## Heusler Rh2CuSn [Fm-3m]
TM results
average volume per atom: 14 Å³ per atom
observed: volume = 14.51 Å³/atom (diffraction)

## GaAlPSb [P-4m2], external pressure of 6 GPa
DFT-r2SCAN results
average volume per atom: 23 Å³ per atom

## HgPbS2 (mercury lead sulfide) [P-4m2]
PET-OMAD-S (machine-learned potential) results
average volume per atom: 30 Å³ per atom

## Hg4SnPb3S4 (mercury tin lead sulfide) [P3m1]
SCAN+rVV10 results
average volume per atom: 27 Å³ per atom

## In3NAs2 [I-4m2]
DFT-r2SCAN results
average volume per atom: 23 Å³ per atom

## B3Sb2P [Cmc21]
DFT-PBEsol results
average volume per atom: 15 Å³ per atom

## YV2Ga2 [I4/mmm], at 20 GPa
DFT (LDA) results
average volume per atom: 15 Å³ per atom

## MgLaNi2P2 [P-3m1]
N12 results
average volume per atom: 15 Å³ per atom

## AlS [P63/mmc]
r2SCAN+D3(BJ) results
average volume per atom: 22 Å³ per atom

## NaSr2InI2Br4 [P1], external pressure of 0.5 GPa
DFT-PBEsol results
average volume per atom: 37 Å³ per atom

## chalcopyrite ZnSnAs2
vdW-DF-C09 results
average volume per atom: 26 Å³ per atom
observed: volume = 25.04 Å³/atom (diffraction)

## TaHfCN [R3m]
PET-OMAD-S (machine-learned potential) results
average volume per atom: 11 Å³ per atom

## Ba2ZrTiN4 (barium zirconium titanium nitride) [P4mm], biaxial ε∥ = -1.2%, (001) plane
LAK results
average volume per atom: 17 Å³ per atom

## intermetallic Pt2RhAl [P4/mmm]
optB86b-vdW results
average volume per atom: 14 Å³ per atom

## Cd2Hg4TeS3Se2 [P1]
DFT-PBEsol results
average volume per atom: 28 Å³ per atom

## Be2CuAlS4 (beryllium copper aluminum sulfide) [I-42m]
DFT-PBEsol results
average volume per atom: 16 Å³ per atom

## CdAlSbSe [R3m], biaxial ε∥ = -1%, (0001) plane
PBEsol+D3(BJ) results
average volume per atom: 27 Å³ per atom

## ZnAl2O4 spinel [Fd-3m], -1% biaxial strain in the (001) plane
rigid-ion Morse (force field) results
average volume per atom: 9 Å³ per atom
observed: unstrained ZnAl2O4 (Fd-3m): volume = 9.46 Å³/atom (diffraction)

## Ba3SnS4 (barium tin sulfide) [Pmm2], external pressure of 4 GPa
AM05 results
average volume per atom: 27 Å³ per atom

## BeCd2SSe2 [P3m1]
DFT-PBEsol results
average volume per atom: 19 Å³ per atom

## CsRbHOCl [P1]
HISS results
average volume per atom: 28 Å³ per atom

## intermetallic Y2Zn [I4/mcm]
DFT-r2SCAN results
average volume per atom: 27 Å³ per atom

## intermetallic Fe6Co4NiPd [C2/m]
DFT-HSE06 results
remark: doubtful: it relaxed to a cell whose proportions differ from the given one's by over 8%
average volume per atom: 12 Å³ per atom

## Rb2KInI3Br [Pm]
DFT-PBEsol results
average volume per atom: 43 Å³ per atom

## intermetallic TiCuAl4 [P4/mmm]
DFT-PBEsol results
average volume per atom: 18 Å³ per atom

## Ni7Ge [Fm-3m], +3.6% biaxial strain in the (001) plane
DFT-r2SCAN results
average volume per atom: 11 Å³ per atom

## cubic Mg2Si
PBEsol+D3(BJ) results
average volume per atom: 20 Å³ per atom
observed: volume = 21.22 Å³/atom (diffraction)

## Bi3AlO (bismuth aluminum oxide) [Pm-3m]
DFT-HSE06 results
average volume per atom: 24 Å³ per atom

## ordered Sc0.5In0.5N [I41/amd]
DFT-PBEsol results
average volume per atom: 12 Å³ per atom

## ordered SrSe0.25S0.75 [Cmmm]
DFT-PBEsol results
average volume per atom: 27 Å³ per atom

## La3CSn [Pm-3m]
DFT-r2SCAN results
average volume per atom: 28 Å³ per atom

## kyawthuite (SbBiO4)
DFT-HSE06 results
average volume per atom: 13 Å³ per atom
observed: volume = 12.86 Å³/atom (293 K, diffraction)